DFT results

Compound & Symmetry & Case & Method & Remark & Result & experiment \\
\hline
ReSi4Ta(110) surface & C2/m & 9.0 Å film & PBEsol & doubtful: it includes the strain energy of another functional's geometry & surface energy 2.12 J/m² & - \\
PbSe2Sn & P1 & V_Se× (site 4 of 6), 24-atom cell, from the pure elements & PBE & doubtful: it includes the strain energy of another functional's geometry & defect formation energy 1.93 eV & - \\
Li8O8SnW & P-1 & - & SCAN & - & calculated band gap 2.63 eV & - \\
Ga3SbAs2 & P3m1 & (11-20) surface, 8.4 Å film & HSE06 & - & calculated band gap 1.49 eV & - \\
Hf3SSe7Zr & Cm & 2D form, 1 layer & PET-MAD-S 1.6+D3(BJ) (machine-learned potential) & - & cleavage energy 0.33 J/m² & - \\
ZrTaC2 & P4/mmm & neutral C vacancy (next to 2 Ta and 4 Zr), under -1.6% of biaxial strain in the (001) plane, 32-atom cell & PBE & doubtful & density of states within about 0.4 eV of the Fermi level 0.273 states/eV per atom & - \\
Janus SSeSn & - & 2D form, 1 layer & PBEsol & doubtful & ionization potential 6.31 eV & - \\
La2GaAlO6 & R-3 & (11-20) surface, 10.8 Å film & PBE+D3(BJ) & - & ionization potential 6.24 eV & - \\
TiPtSe3Te & Pm & sheet, 2 layers & optB88-vdW & - & calculated band gap 0.00 eV & - \\
HfSiSe (hafnium silicon selenide) & P4/nmm & (100) surface, 9.0 Å film & revTPSS & doubtful: it includes the strain energy of another functional's geometry & surface energy 1.78 J/m² & - \\
BN & F-43m & - & LDA & - & shear modulus (Hill average) 405.3 GPa; Young's modulus (Hill average) 905.4 GPa; elastic constant C11 820.5 GPa; elastic constant C12 180.7 GPa; elastic constant C44 474.7 GPa; Poisson's ratio (Hill average) 0.117 & shear modulus = 409 GPa (cubic), Young's modulus = 909 GPa (cubic (c-BN)), C11 = 820 GPa (cubic, 298 K), C12 = 190 GPa, C44 = 480 GPa (cubic), Poisson's ratio = 0.12 (cubic, polycrystal, 298 K) \\
NaRb & Pm-3m & - & PBEsol & - & density of states within about 0.4 eV of the Fermi level 0.631 states/eV per atom; Drude plasma energy (mean over directions) 3.386 eV; resistivity times mean free path, ρλ (mean over directions) 28.73 10⁻¹⁶ Ω m² & - \\
CGe4Si7 & Cm & - & LDA & - & density of states within about 0.4 eV of the Fermi level 0.093 states/eV per atom & - \\
Y2ScAl3N6 & C2/m & - & PBE & - & mean distance from Y to its 6 nearest neighbours 2.342 Å & - \\
fcc ruthenium(001) surface & - & 7.5 Å film & PBE & - & surface energy 2.96 J/m² & - \\
GeSe6Sn2 & C2/m & 2D form, 2 layers & HSE06 & doubtful: the step to a band edge, which was taken from another method's bands, may not hold here & electron affinity 5.38 eV & - \\
SbAlSe3 & P3m1 & Ti substituting for Sb, 14.3% Ti & PBE+D3(BJ) & - & calculated gap between filled and empty levels 0.000 eV & - \\
GeHfN8Si2Zr2 & Pm & - & PBEsol & doubtful: it includes the strain energy of another functional's geometry & energy of formation -1.24 eV per atom & - \\
Mo2SeTe7W2 & Pm & - & rev-vdW-DF2 & doubtful & hole mass (harmonic mean over directions) 1.759 m_e & - \\
CdMgSSe & Pmm2 & As_S, 1 in 8 & r2SCAN & - & net spin moment of the cell 1 μB; largest spin moment on one atom 0.347 μB & - \\
Be2YNbSi2 & P-3m1 & neutral Y vacancy, 24-atom cell & PBE & - & density of states within about 0.4 eV of the Fermi level 0.327 states/eV per atom & - \\
GeO4Sn(001) surface & P2_1/c & 10.3 Å film & rigid-ion Morse (force field) & - & surface energy 1.95 J/m² & - \\
corundum-type indium oxide(0001) surface & R-3c & 7.3 Å film & PBE+D3 & - & ionization potential 6.89 eV & In2O3 (Ia-3): ionisation energy = 8.15 eV \\
PdPtSi & I-4m2 & - & PBE & - & density of states within about 0.2 eV of the Fermi level 0.453 states/eV per atom; mean Fermi velocity 6.534 10⁵ m/s & - \\